Calculations on Sn3GeSi10 (R3m) with LDA (remark: doubtful: the gap is so narrow that the bands may be crossed or inverted) yield a calculated E<sub>g</sub> (direct) of 0.037 eV. Calculations on intermetallic Mg<sub>4</sub>Pt<sub>3</sub>AuGa<sub>2</sub> (C2, monoclinic) (+3% equibiaxial strain in (001)) with PBEsol yield a DOS near E<sub>F</sub> (about ±0.2 eV) of 0.305 states/eV per atom, a strain energy E<sub>s</sub> of 16.11 meV per atom and a mean biaxial stress (tension positive) of 4.723 GPa. With rev-vdW-DF2, we obtain for LiSnAs (R-3m) a lowest Γ-point phonon frequency excluding acoustic modes (imaginary reported as negative) of 52.73 cm^-1. With r²SCAN, we obtain for AgGeBi (P3m1, trigonal) (cell parameters taken from AuGeBi) a lowest Γ-point phonon frequency excluding acoustic modes (imaginary reported as negative) of 78.77 cm^-1. With rVV10, we obtain for PCl<sub>3</sub> (P6<sub>3</sub>, hexagonal) (at 0.5 GPa) (remark: without LO-TO splitting) an ω<sub>max</sub>(Γ) of 466 cm^-1. With r²SCAN, we obtain for intermetallic LaHfCu<sub>2</sub> (P4/mmm, tetragonal) (cell parameters taken from LaHfRh<sub>2</sub>) a lowest Γ-point phonon frequency excluding acoustic modes (imaginary reported as negative) of 64.77 cm^-1. With r²SCAN, we obtain for SnGe<sub>2</sub>Pb<sub>2</sub> (Cm, monoclinic) a DOS near E<sub>F</sub> (about ±0.2 eV) of 0.129 states/eV per atom. With PET-OMat-S (machine-learned potential), we obtain for Ca2ZnNAs (P21/m) a cell volume per atom of 20 A^3/atom. Calculations on K2Ca2BiAs (P4mm) (-0.75% biaxial strain in the (001) plane) with r²SCAN yield a strain component in the direction normal to (001) of 0.617 %. Calculations on the barium vanadium oxide Ba<sub>2</sub>V<sub>3</sub>O<sub>9</sub> (P2<sub>1</sub>, monoclinic) (-1% equibiaxial strain in (001)) with r²SCAN (remark: without LO-TO splitting) yield an ω<sub>max</sub>(Γ) of 950 cm^-1. Calculations on RbNa<sub>2</sub>BN<sub>2</sub> (I4/mmm, tetragonal) (cell parameters taken from KNa<sub>2</sub>BN<sub>2</sub>) with MS1 yield a calculated E<sub>g</sub> (direct) of 3.241 eV. Calculations on intermetallic Cu<sub>2</sub>Ag<sub>5</sub> (C2/m, monoclinic) with r²SCAN yield a cell volume per atom of 16 A^3/atom. With SevenNet-0 (machine-learned potential), we obtain for Mg<sub>2</sub>La<sub>2</sub>Ag<sub>3</sub>AuAl<sub>2</sub> (C2, monoclinic) a lowest Γ-point phonon frequency excluding acoustic modes (imaginary reported as negative) of 43.27 cm^-1. With HSE06, we obtain for Cs<sub>4</sub>Au<sub>2</sub>SbAs (Amm2, orthorhombic) an electron effective mass of 0.48 m_0. Calculations on Hg<sub>3</sub>S<sub>2</sub>Se (R3m, rhombohedral) with SevenNet-0 (machine-learned potential) (remark: without LO-TO splitting) yield an ω<sub>max</sub>(Γ) of 247 cm^-1. Calculations on intermetallic Zr<sub>2</sub>ZnAl<sub>3</sub> (R-3m, rhombohedral) with LDA (remark: doubtful: it includes the strain energy of another functional's geometry) yield a heat of formation of -0.5 eV atom⁻¹. With LDA, we obtain for Hf3Rh (Fm-3m) a heat of formation of -0.3 eV atom⁻¹. Calculations on the cadmium mercury zinc telluride CdHg<sub>2</sub>ZnTe<sub>4</sub> (P-4m2, tetragonal) (-1% equibiaxial strain in (110)) with PET-OMat-S (machine-learned potential) yield a cell volume per atom of 35 A^3/atom. With HSE06, we obtain for In<sub>5</sub>P<sub>4</sub>Sb (Imm2, orthorhombic) (-1.2% equibiaxial strain in (100)) a calculated E<sub>g</sub> (direct) of 0.821 eV. With r²SCAN, we obtain for intermetallic TiW<sub>3</sub> (Cmcm, orthorhombic) a cell volume per atom of 16 A^3/atom. Calculations on the scandium gallium aluminum nitride ScGa<sub>4</sub>AlN<sub>6</sub> (P3m1, trigonal) with OFR2 yield a cell volume per atom of 12 A^3/atom. With PBEsol+U, we obtain for Zn6TiO8 (Fm-3m) a static relative permittivity of 23. Experimentally, Cu2InGaTe4 (alloy, I-42d) has a band gap of 1.27 eV (film, optical absorption). With HSE06, we obtain for the copper indium gallium telluride Cu<sub>2</sub>InGaTe<sub>4</sub> (I-4, tetragonal) (at 8 GPa) a calculated E<sub>g</sub> (direct) of 1.672 eV. Calculations on Ag<sub>2</sub>SiS<sub>2</sub>Te (Imm2, orthorhombic) with PBEsol (remark: without LO-TO splitting) yield an ω<sub>max</sub>(Γ) of 536 cm^-1.